DFT results

We ran PET-OMAD-S (machine-learned potential) on tetragonal ScAsGa₄Al₂N₈ (I4̄m2, No. 119) and found that its ΔH_f is -0.69 eV per atom.

We ran DFT (PBE) on trigonal CdPbTe₂ (P3m1, No. 156) and found that its ΔH_f is -0.35 eV per atom.

When tetragonal In₃Sn (I4/mmm, No. 139) is calculated with AM05 (remark: doubtful: it includes the strain energy of another functional's geometry), the ΔH_f is 0.00 eV per atom.

We ran DFT (PBE) on rhombohedral TiAl₃O₆ (R3, No. 146) (remark: doubtful: it includes the strain energy of another functional's geometry) and found that its ΔH_f is -2.91 eV per atom.

When cubic Ni₄N (tetranickel nitride) (P4̄3m, No. 215) is calculated with DFT (r2SCAN) (remark: doubtful: it includes the strain energy of another functional's geometry), the ΔH_f is 0.20 eV per atom.

We ran DFT (PBEsol) on A15 Zr₃Sn and found that its ΔH_f is -0.42 eV per atom.

When Ge3Si8C (Cm) is calculated with DFT (PBEsol), the ΔH_f is 0.26 eV per atom.

We ran DFT (r2SCAN) on rhombohedral NaLiSbNbO₆ (R3, No. 146) and found that its ΔH_f is -2.26 eV per atom.

We ran TPSS on trigonal AlBNP (P3m1, No. 156) (remark: doubtful: it includes the strain energy of another functional's geometry) and found that its ΔH_f is -0.06 eV per atom.

When trigonal Al₃PSb₂ (P3m1, No. 156) is calculated with SevenNet-0 (machine-learned potential), the ΔH_f is -0.27 eV per atom.

We ran DFT (PBEsol) on trigonal ZrMoN₂ (P3̄m1, No. 164) and found that its ΔH_f is -1.05 eV per atom.

When MoSi2-type FeAl₂ is calculated with MACE-MPA-0 (machine-learned potential), the ΔH_f is -0.35 eV per atom. As measured, FeAl2 (P-1) has a formation enthalpy of -0.28187 eV/atom (298 K).

When tetragonal LaYGa₂O₆ (I4̄2m, No. 121) is calculated with DFT (PBEsol), the ΔH_f is -2.77 eV per atom.

When hexagonal RbCdBr₃ (rubidium cadmium bromide) (P6₃/mmc, No. 194) is calculated with DFT (r2SCAN), the ΔH_f is -1.55 eV per atom. Experimentally, RbCdBr3 (Pnma) has a formation enthalpy of -727 kJ/mol (by solution calorimetry).

We ran r2SCAN+rVV10 on Sn2TeSe (P4/mmm) and found that its ΔH_f is -0.33 eV per atom.

When trigonal ordered MgS₀.₂₅Se₀.₇₅ (P3m1, No. 156) is calculated with DFT (PBEsol), the ΔH_f is -1.27 eV per atom.

When trigonal HfMoN₂ (P3̄m1, No. 164) is calculated with SevenNet-l3i5 (machine-learned potential), the ΔH_f is -0.89 eV per atom.

When tetragonal Sc₂V₂CoCu (P4/mmm, No. 123) is calculated with PET-OMat-S (machine-learned potential), the ΔH_f is 0.00 eV per atom.

When Cu6InBi (Pmm2) is calculated with PET-MAD-S 1.6 (machine-learned potential), the ΔH_f is 0.10 eV per atom.

When tetragonal ordered Hf₀.₇₅Zr₀.₂₅N (I4/mmm, No. 139) is calculated with DFT (PBEsol) (remark: doubtful: it includes the strain energy of another functional's geometry), the ΔH_f is -1.97 eV per atom.

When CuAgI2 (P-4m2) is calculated with DFT (PBEsol), the ΔH_f is -0.31 eV per atom.

When trigonal Cu₂AgF₃ (P3̄m1, No. 164) is calculated with DFT (PBEsol), the ΔH_f is -0.84 eV per atom.

When orthorhombic Al₅NP₄ (Imm2, No. 44) is calculated with PET-OMAD-S (machine-learned potential), the ΔH_f is -0.63 eV per atom.

When orthorhombic Ba₂TiRuO₆ (Amm2, No. 38) is calculated with DFT (PBE), the ΔH_f is -2.42 eV per atom.

We ran MACE-MPA-0 (machine-learned potential) on orthorhombic ScSn₂TaO₆ (Amm2, No. 38) and found that its ΔH_f is -2.48 eV per atom.

We ran SevenNet-0 (machine-learned potential) on tetragonal Zn₄HfSiO₈ (I4̄, No. 82) and found that its ΔH_f is -2.10 eV per atom.

We ran DFT (LDA) on hexagonal HfSiC₂ (P6₃mc, No. 186) and found that its ΔH_f is -0.01 eV per atom.

When orthorhombic W₃Ag (Cmmm, No. 65) is calculated with WC (remark: doubtful: it includes the strain energy of another functional's geometry), the ΔH_f is 0.31 eV per atom.

When Sb4Bi3Br3 (C2/m) is calculated with PET-OMat-S (machine-learned potential), the ΔH_f is -0.12 eV per atom.

When trigonal Cu₂ScAlO₄ (P3̄m1, No. 164) is calculated with DFT (LDA), the ΔH_f is -2.42 eV per atom.

When FePC (R-3m) is calculated with rev-vdW-DF2, the ΔH_f is 0.38 eV per atom.

When monoclinic HfZrNi₂Si₄ (Pm, No. 6) is calculated with DFT (PBEsol), the ΔH_f is -0.70 eV per atom.